First-principles data

Within DFT (PBE), a (100)-oriented Si$_{3}$CSn$_{2}$ surface (space group Imm2) (11.2 Å thick film) is found to have an ionization energy of 4.62 eV.
Within HSE06 hybrid DFT, a (11-20)-oriented ordered CdS$_{0.5}$Te$_{0.5}$ surface (space group P3m1) (6.5 Å thick film) is found to have an ionization energy of 6.13 eV.
A free-standing 2D crystal of PbI$_{2}$ was studied in DFT (PBEsol), where its ionization energy equals 6.19 eV.
a (100)-oriented SnZnO$_{3}$ surface (space group C2/m) (19.0 Å thick film) was studied in DFT (PBE), where its ionization energy equals 6.09 eV.
a (11-20)-oriented ordered Sn$_{0.5}$Ge$_{0.5}$ surface (space group R-3m) (slab thickness 8.8 Å, H-passivated) was studied in DFT (PBEsol), where its ionization energy equals 4.38 eV.
Within HSE06@PBE, the (100) surface of GaAl2NP2 (space group I-4m2) (7.3 Å film) is found to have an ionization energy of 5.50 eV.
a (11-20)-oriented CuPt-ordered GaP$_{0.5}$As$_{0.5}$ surface (9.7 Å thick film) was studied in DFT (PBEsol), where its ionization energy equals 5.11 eV.
The (11-20) surface of MgSnSSe (space group R3m) (7.8 Å film) was studied in DFT (PBE), where its ionization energy equals 4.61 eV.
A free-standing 2D crystal of α-GeSe (space group Pnma) (3L) was studied in optB88-vdW, where its ionization energy equals 5.03 eV. Experiment gives GeSe (orthorhombic (GeS-type, Pnma)) an ionisation energy of 5.47 eV (photoemission).
The (11-20) surface of ZnSiN2 (space group P3m1) (4.6 Å film) was studied in HSE06@PBE, where its ionization energy equals 6.57 eV.
A free-standing 2D crystal of 3R-GaSe (1 ML) was studied in r2SCAN+D3(BJ), where its ionization energy equals 6.06 eV. In the lab, GaSe (phase not stated) shows an ionisation energy of 5.4 eV.
Within PBE0@PBE, a (100)-oriented GaIn$_{2}$N$_{3}$ surface (space group Cmc2$_{1}$) (10.4 Å thick film) is found to have an ionization energy of 6.25 eV.
a (100)-oriented ordered MgSn$_{0.5}$Si$_{0.5}$N$_{2}$ surface (space group I-4) (4.7 Å thick film) was studied in DFT (PBE), where its ionization energy equals 4.38 eV.
Within DFT (PBE), a free-standing 2D crystal of ordered Hf$_{0.4}$Zr$_{0.6}$S$_{2}$ is found to have an ionization energy of 6.44 eV.
Within DFT (PBE), a (11-20)-oriented SnPbSe$_{2}$ surface (space group R-3m) (13.0 Å thick film) is found to have an ionization energy of 4.55 eV.
Within HSE06@PBE, a (110) thin film of ordered K$_{0.5}$Na$_{0.5}$H (~10 Å slab cut parallel to the {100} planes of the cubic parent structure) is found to have an ionization energy of 4.48 eV.